compound & space group & case & theory & remark & result & measured \\
\hline
trigonal Ca2SrN2 & P-3m1 & - & vdW-DF3-opt2 & - & elastic stiffness c33 75.66 GPa; elastic stiffness c44 49.97 GPa; ν (Hill average) 0.303; polycrystalline longitudinal elastic wave velocity vl 5.569 km/s; vt (polycrystal) 2.958 km/s; Debye temperature ΘD from the average sound velocity 373.6 K & - \\
rhombohedral WCdZnCaO6 & R3 & - & DFT-PBEsol & without LO-TO splitting & maximum zone-center phonon frequency (no LO-TO splitting) 801 cm-1 & - \\
tetragonal In2AuNi5 & I4/mmm & on the lattice of CoNi5In2 & r²SCAN-L & - & magnetization M 0.1 μB per atom & - \\
hexagonal LaHI2 & P63/mmc & - & HSE06+D3(BJ) & doubtful: it includes the strain energy of another functional's geometry & ΔEf -1.8 eV per atom & - \\
hexagonal Ga6Al2Y & P6/mmm & - & DFT-r2SCAN & - & cell volume per atom 18 A^3/atom & - \\
Nb7Ru & I4/mmm & - & GFN1-xTB (tight binding) & - & softest optical mode frequency at q = 0 (negative if unstable) 74.00 cm-1 & - \\
orthorhombic Sb4SeTe5 & Imm2 & at 4.5 GPa & DFT-PBEsol & doubtful: it relaxed to a cell whose proportions differ from the given one's by over 8% & cell volume per atom 27 A^3/atom & - \\
tetragonal In5LiLa & P4/mmm & - & DFT-r2SCAN & - & elastic stiffness c33 89.40 GPa; elastic stiffness c44 25.31 GPa; ν (Hill average) 0.259; polycrystalline longitudinal elastic wave velocity vl 3.491 km/s; vt (polycrystal) 1.992 km/s; Debye temperature ΘD from the average sound velocity 224.0 K & - \\
trigonal Zn2Cu2Sr3As4 & P-3m1 & - & DFT-PBEsol & - & average DOS within approximately ±0.4 eV of the Fermi level 0.103 states/eV per atom & - \\
monoclinic GaHg2AgS2Se2 & Cm & - & SevenNet-0+D3(BJ) (machine-learned potential) & - & bulk elastic modulus 46 GPa & - \\
trigonal CdSr2H6 & P-3m1 & on the lattice of Sr2MgH6 & DFT-PBEsol & - & average nearest-neighbor distance 2.099 Å; mean bond length between the Cd site and its 6 nearest neighbours 1.986 Å & - \\
γ-trititanium pentoxide & - & -1.2% uniaxial strain along [100] & GFN1-xTB (tight binding) & - & theoretical VBM–CBM gap 0.0 eV & unstrained Ti3O5 (C2/m): band gap = 0.3 eV (single crystal, 295 K, onset of optical conductivity from polarized reflectivity) \\
rhombohedral Al7PBi2Sb4 & R3m & - & AK13 & - & reciprocal of the direction-averaged inverse hole effective mass 0.245 m_0 & - \\
triclinic C10H7Sb3 & P-1 & - & HSE06+D3 & - & cell volume per atom 16 A^3/atom & - \\
SiAs & Pnnm & at 8 GPa & MACE-MPA-0 (machine-learned potential) & - & cell volume per atom 19 A^3/atom & - \\
monoclinic AlGa4In3N8 & Pm & - & TASK & - & reciprocal of the direction-averaged inverse hole effective mass 0.501 m_0; median ħω of optical transitions 8.207 eV & - \\